## In2Sc3YN6 [P3m1, no. 156]
HISS results
frequency of the lowest Γ-point optical mode (negative values denote imaginary frequencies): 81.86 cm^-1

## WVS2Te2 [P3m1, no. 156]
BEEF-vdW results
average DOS within approximately ±0.2 eV of the Fermi level: 0.301 states/eV per atom
DOS spin polarization near E_F: -67.56 %
maximum site-projected spin moment: 0.799 μB

## PtZrS3Se [Cm, no. 8]
rVV10 results
B_0: 38 GPa

## Al2Cl2I3Br [P1, no. 1]
HSE06+D3(BJ) results
calculated bandgap: 3.7 eV

## AlCdIrTi [F-43m, no. 216]
CAM-B3LYP results
calculated minimum direct energy gap: 3.625 eV

## ScAgSiSn [Pmmm, no. 47]
GGA-PBEsol results
cell volume per atom: 19 Å3/atom

## CO2 (carbon dioxide) [P42/mnm, no. 136]
PET-MAD-S 1.6+D3(BJ) (machine-learned potential) results
remark: without LO-TO splitting
ω_max(Γ): 2273 cm^-1
observed: CO2 (alpha-CO2 (cubic), Pa-3): highest zone-centre phonon = 2344 cm⁻¹ (film, 65 K, infrared transmission spectroscopy)

## Mg4SSe2Te [P-4m2, no. 115], -1.6% [110] uniaxial strain
PET-OMat-S (machine-learned potential) results
cell volume per atom: 28 Å3/atom

## SnMnNa2Te4 [P-4, no. 81]
HSE results
remark: doubtful: it relaxed to a cell whose proportions differ from the given one's by over 8%
hole effective mass (harmonic mean over directions): 0.626 m_e
maximum site-projected spin moment: 4.610 μB

## SnInZn4Zr6 [I4/mmm, no. 139]
HSE results
average DOS within approximately ±0.4 eV of the Fermi level: 0.598 states/eV per atom
mixing energy relative to Zr3Zn2In and Zr3Zn2Sn in the P4/mmm structure: -12.30 meV per atom

## KRb2Br3 [P-3m1, no. 164]
GGA-PBEsol results
frequency of the lowest Γ-point optical mode (negative values denote imaginary frequencies): 46.93 cm^-1

## Ti6O [P-31m, no. 162], +2% [11-20] uniaxial strain
GFN1-xTB (tight binding) results
cell volume per atom: 16 Å3/atom
observed: unstrained Ti6O (P-31m): volume = 15.43 Å³/atom (diffraction)

## AgYPbS2Se [Cmcm, no. 63], lattice parameters set to BaYAgS2Se values
GGA-PBEsol results
remark: without LO-TO splitting
ω_max(Γ): 259 cm^-1

## Cu2ScMg [Immm, no. 71]
r²SCAN results
cell volume per atom: 16 Å3/atom

## In2AgCa3 [P4/mmm, no. 123]
HSE results
remark: without LO-TO splitting
ω_max(Γ): 182 cm^-1

## W4S5Se3 [P3m1, no. 156], at p = 1 GPa
DFT-LDA results
calculated bandgap: 0.5 eV